At the MACE-MPA-0 (machine-learned potential) level, Ta2Nb3CN4 in P3m1 shows a c44 of 94.90 GPa, a Poisson's ratio (Voigt–Reuss–Hill average) of 0.326, a longitudinal wave speed cL in a polycrystal of 7.216 km/s, an isotropic aggregate VS of 3.670 km/s and a Debye temperature ΘD from the average sound velocity of 549.5 K.

At the PBEsol level, AlGa2In3P6 in P31m, No. 157 (+1% biaxial strain in the (0001) plane) shows a lattice parameter a of 6.982 angstrom, a unit cell dimension c of 6.559 angstrom, a crystal density of 4.178 g/cm3, an average nearest-neighbour interatomic distance of 2.416 angstrom, a smallest first-neighbour distance of gallium of 2.362 angstrom and a maximum first-shell Ga–neighbour separation r_max of 2.433 angstrom.

According to rVV10, InSbSe3 in R3m, No. 160 (+0.75% biaxial strain in the (0001) plane) has a calculated VBM–CBM gap of 0.39 eV. Measurements on unstrained InSbSe3 (α, orthorhombic) find a band gap of 1.1 eV.

According to r2SCAN, GeSi5Sn2 in Cm, No. 8 has a mean atomic volume of 23.7 A^3/atom.

According to PBE, BMn4MoP in Cmc21, No. 36 has a maximum site-projected spin moment of 2.570 μB.

At the MACE-MPA-0 (machine-learned potential) level, MgO8Rh4 in R3m, No. 160 shows a lowest ω_opt(Γ) (< 0 if imaginary) of 122.2 cm^-1.

According to r2SCAN, Mn5Na8O10 in Cm, No. 8 has a maximum site-projected spin moment of 3.340 μB.

According to GLLB-SC, Ga2AlN3 in P3m1 (+6.75% shear strain between [1-100] and [0001]) has a calculated VBM–CBM gap of 3.33 eV. In the lab, Ga2AlN3 (alloy, P63mc) shows a band gap of 4.09 eV (film, photoluminescence peak).

At the vdW-DF-cx level, BaCaO6Ti2 in Fm-3m, No. 225 shows an electron band mass of 0.57 mₑ.

According to PBE, Al2LaO6Sc in P-3m1, No. 164 (+1% biaxial strain in the (10-10) plane) has a unit cell dimension c of 11.65 angstrom, a crystal density of 4.542 g/cm3, an average nearest-neighbour interatomic distance of 1.948 angstrom, a smallest first-neighbour distance of lanthanum of 2.366 angstrom, a maximum first-shell La–neighbour separation r_max of 2.368 angstrom and an εzz (z normal to the (10-10) plane) of -1.218 %.

According to PBEsol, AlBN2 in P-6m2, No. 187 (remark: doubtful) has a unit cell dimension c of 4.516 angstrom.

According to PET-OMat-S (machine-learned potential), rhombohedral Sb in R-3m has a lowest ω_opt(Γ) (< 0 if imaginary) of 116.5 cm^-1.

According to HSE06@PBE, wurtzite magnesium telluride (+3% uniaxial strain along [1-100], other dimensions held) has a calculated VBM–CBM gap of 3.08 eV. In the lab, unstrained MgTe (β, wurtzite, P63mc) shows a band gap of 3.49 eV (direct).

At the PW91 level, MoS4Ta in Cm, No. 8 (+1.5% biaxial strain in the (100) plane) shows a density of electronic states g(E) within roughly 0.2 eV on either side of the Fermi level of 0.439 states/eV per atom.

At the PBE level, GeMg2O6Zr in R3, No. 146 (remark: doubtful) shows a directionally averaged hole effective mass (harmonic mean) of 1.721 mₑ.

According to BLYP, Ir4TiZr in F-43m, No. 216 (at 5 GPa) has a calculated VBM–CBM gap of 0.00 eV.